## MgZn₂In₂O₆ [R3m], (0001) biaxial strain, ε = +2.4%
TPSS results
remark: doubtful
hole mass (harmonic mean over directions): 2.786 m_e

## SnHfO₃ [I4/m]
PBEsol results
density: 7.148 g/cm³
mean distance to the nearest neighbour: 1.989 Å
lattice constant a: 12.82 Å
lattice constant c: 3.901 Å
mean distance from the Sn site to its first shell of neighbours: 2.103 Å

## ordered SnS₀.₅Se₀.₅ [R-3m], (10-10) biaxial strain, ε = -3%
PET-OMAD-S (machine-learned potential) results
energy relative to the unstrained cell: 8.698 meV/atom
mean in-plane stress, positive in tension: -1.855 GPa

## NaYBi₆ [P4/mmm], (001) biaxial strain, ε = -2%
PBEsol results
density of states within about 0.2 eV of the Fermi level: 0.484 states/eV per atom
mean in-plane stress, positive in tension: -1.114 GPa

## ZrPt [Pm-3m]
PBE results
volume: 18.9 Å³/atom
measured: volume 18.13 Å³/atom (diffraction)

## Ni2AsBr [P-4m2], +3.6% uniaxial strain along [100]
PBEsol results
energy relative to the unstrained cell: 5.290 meV/atom
uniaxial stress, positive in tension: 2.628 GPa

## GdMnInO4 [I4mm]
PET-OMat-S (machine-learned potential) results
elastic constant C11: 198.8 GPa
elastic constant C12: 173.1 GPa
elastic constant C13: 27.43 GPa
elastic constant C33: 129.5 GPa
elastic constant C44: -197.0 GPa

## Li₂LuCl₅ [I4/m], [110] axis strained uniaxially by -1.5%
LDA results
energy relative to the unstrained cell: 0.532 meV/atom
uniaxial stress, positive in tension: -0.462 GPa

## CoCuSi₄ [R-3m], (0001) biaxial strain, ε = +3%
PBEsol results
lattice constant a: 3.969 Å
lattice constant c: 18.39 Å
density: 4.664 g/cm³
mean distance to the nearest neighbour: 2.332 Å
shortest distance from Si to its first shell of neighbours: 2.270 Å
longest distance from Si to its first shell of neighbours: 2.811 Å

## ReSn₂S₆ [P-3m1]
rVV10 results
density: 5.207 g/cm³
mean distance to the nearest neighbour: 2.552 Å
lattice constant a: 3.636 Å
lattice constant c: 17.15 Å
mean distance from the Re site to its 6 nearest neighbours: 2.467 Å

## TiCr₂Ge₆ [C222]
BLYP results
volume: 16.3 Å³/atom

## Zn4SeS3 [P-43m]
r2SCAN results
remark: doubtful: two programs disagree under PBEsol
long-wavelength refractive index (mean over directions): 2.381